Computed values

| Compound | Symmetry | System | Theory | Remark | Volume [Å3/atom] | expt. |
|---|---|---|---|---|---|---|
| θ-alumina | C2/m, monoclinic | -3% biaxial strain in the (001) plane | LDA | - | 8.8 | unstrained Al2O3 (C2/m): volume 9.37 Å³/atom (diffraction) |
| Sn2Pb2TeSSe2 | P4/mmm, tetragonal | +0.75% biaxial strain in the (100) plane | PBEsol | - | 28.3 | - |
| SnReSe4 (tin rhenium selenide) | P2/m, monoclinic | - | rev-vdW-DF2 | - | 23.2 | - |
| intermetallic PdAuAgSn | R-3m, rhombohedral | at 5 GPa | PBE | - | 17.7 | - |
| TiMoN2 (titanium molybdenum nitride) | P-6m2, hexagonal | - | MACE-MPA-0 (machine-learned potential) | - | 11.2 | - |
| ZrO2 | P42/nmc | - | rigid-ion Morse (force field) | doubtful: this method may have relaxed the cell to another structure than the given one | 11.0 | volume 11.16 Å³/atom (diffraction) |
| VW3 | Cmmm | +2.4% biaxial strain in the (010) plane | AM05 | - | 15.5 | - |
| Sr2ZrTiO6 (strontium zirconium titanium oxide) | Fm-3m, cubic | -1% biaxial strain in the (111) plane | rigid-ion Morse (force field) | - | 13.0 | - |
| ZnCdAsBr | R3m, rhombohedral | - | PBEsol+D3(BJ) | - | 26.9 | - |
| AlGa3N4 (aluminum gallium nitride) | Pc, monoclinic | - | PET-OMat-S (machine-learned potential) | - | 11.5 | - |
| Mo3TiCN3 | P3m1, trigonal | +1.6% biaxial strain in the (0001) plane | PET-OMAD-S (machine-learned potential) | - | 10.0 | - |
| AlLiPI | P6_3mc, hexagonal | +2% biaxial strain in the (0001) plane | PBE+D3 | - | 27.1 | - |